Calculated properties

compound & space group & lab value & functional & volume [Å³ per atom] \\
\hline
CSiSn$_{14}$ & I-42m & - & DFT-r2SCAN & 31.3 \\
AsTe$_{2}$ & P-3m1 & - & DFT-PBEsol & 27.0 \\
Ba$_{3}$O$_{8}$PbV$_{2}$ & Amm2 & - & DFT-r2SCAN & 14.8 \\
ordered Ba$_{0.5}$Ca$_{0.5}$Al$_{2}$Se$_{2}$Te$_{2}$ & C222 & - & DFT-PBEsol & 29.6 \\
BaGe$_{3}$Sr & Cmcm & - & DFT-PBEsol & 27.5 \\
Ag$_{2}$Au$_{3}$Sn & C2 & - & DFT-PBEsol & 17.7 \\
Zn2SiSe4 & I-42d & - & PET-OMAD-S (machine-learned potential) & 22.7 \\
Ruddlesden-Popper HfO$_{4}$Sr$_{2}$ & - & - & DFT-r2SCAN & 15.2 \\
ordered Cd$_{0.25}$Hg$_{0.25}$Zn$_{0.5}$Te$_{0.25}$Se$_{0.75}$ & Pm & - & DFT-PBEsol & 26.8 \\
Ba$_{3}$Ge$_{4}$ & Immm & Ba3Ge4 (Cmmm): volume 31.12 Å³/atom (diffraction) & PET-MAD-S 1.6 (machine-learned potential) & 30.7 \\
F$_{6}$ReZn & R-3 & - & DFT-PBEsol & 13.3 \\
C$_{6}$NbTi$_{5}$ & C2/m & - & DFT-r2SCAN & 10.3 \\
Ag$_{3}$Nb$_{4}$ & P6/mmm & - & r²SCAN+rVV10 & 17.5 \\